Calculated properties

Ga5P4Sb (Cm), on the lattice of Ga5As4Sb; HSE; calculated min. direct gap: 0.964 eV
LaTeO3F (P-1), +1% uniaxial strain along [100], other dimensions held; r²SCAN; calculated min. direct gap: 4.288 eV
MoW3 (Immm), +2% biaxial strain in the (010) plane; GGA-PBEsol (remark: without LO-TO splitting); highest-frequency Γ mode without LO–TO splitting: 239 1/cm
Pt5InP (P4/mmm); GGA-PBEsol; 300 K lattice-scattering resistivity in the basal plane: 18.22 μΩ·cm; c-axis ρe-ph at 300 K: 12.84 μΩ·cm; total EPC strength λ: 0.159; electron mean free path at 300 K: 22.34 nm
SiGe (P-6m2), +0.5% biaxial strain in the (0001) plane; Tersoff (force field); E_strain: 0.661 meV atom⁻¹; ⟨σ∥⟩ (tension positive): 0.989 GPa
Cs4Au2BiSb (Amm2); r²SCAN; ΔHf: -0.60 eV per atom
KAgRbIrH6 (F-43m); r2SCAN+SOC; average electron effective mass: 0.74 m_e
Pt3Zn (Fmmm); GGA-PBEsol; V/N: 14.6 Å3/atom; vs measured: Pt3Zn (Pm-3m): volume = 14.75 Å³/atom (diffraction)
InGa4P5 (Imm2); GAM; ΔHf: -0.29 eV per atom
Sr2AlNbO6 (Fm-3m); DFT-LDA; V/N: 11.4 Å3/atom
Rb2SeSO5 (P1); MACE-MPA-0 (machine-learned potential); V/N: 23.0 Å3/atom
MgAg2SiS4 (I-42m), at 1 GPa; RS-DDH+SOC; calculated Eg: 2.95 eV
Pd2Al (I4/mmm); BLYP (remark: doubtful); ⟨vF⟩: 7.254 10⁵ m/s
MgCuP (F-43m); GGA-PBEsol; lowest zone-center optical phonon frequency (negative if imaginary): 132.2 1/cm; optical anisotropy Δn (ne − no): 0.000
Sc3InO (Pm-3m); HSE; electronic DOS in a window of about ±0.2 eV centered on the Fermi energy: 0.490 states/eV per atom
NaH3N3C3O3Cl (R3m), -0.75% biaxial strain in the (0001) plane; r2SCAN+D4; static relative permittivity: 4.0